When PtCdSeTe (P4/mmm) is calculated with DFT (LDA), the DOS near E_F (about ±0.2 eV) is 0.415 states/eV per atom.
We ran PW91 on Ni4GeSi3 (Pm) (-1% biaxial strain in the (001) plane) and found that its DOS near E_F (about ±0.2 eV) is 0.288 states/eV per atom.
When ordered Sn₀.₁₂₅Ge₀.₂₅Si₀.₆₂₅ (P3m1) (+0.8% biaxial strain in the (0001) plane) is calculated with DFT-r2SCAN, the DOS near E_F (about ±0.2 eV) is 0.087 states/eV per atom, the elastic strain energy is 1.540 meV/atom and the average in-plane normal stress (+ tensile, − compressive) is 1.475 GPa.
We ran DFT (LDA) on WMoN₂I₂ (P6̄m2) and found that its DOS near E_F (about ±0.2 eV) is 0.416 states/eV per atom.
When CuBr2 (P-3m1) is calculated with DFT-PBE, the DOS near E_F (about ±0.2 eV) is 1.943 states/eV per atom, the mean Fermi velocity ⟨v_F⟩ is 1.468 10⁵ m/s and the largest single-site spin moment (m_max) is 0.000 μ_B. Measurements on CuBr2 (C2/m) find an ordered moment of 0.39 μB (for Cu, at 1.8 K, by neutron diffraction, on a powder).
We ran DFT-PBEsol on Nb4C3 (R-3m) and found that its DOS near E_F (about ±0.2 eV) is 0.388 states/eV per atom.
We ran DFT (LDA) on ordered Al₀.₅In₀.₅As (P3̄m1) (at 2 GPa) and found that its DOS near E_F (about ±0.2 eV) is 0.452 states/eV per atom.
We ran r2SCAN+rVV10 on AgInBi (Imm2) (+2% uniaxial strain along [010], other dimensions held) and found that its DOS near E_F (about ±0.2 eV) is 0.405 states/eV per atom and its mean Fermi velocity ⟨v_F⟩ is 10.06 10⁵ m/s.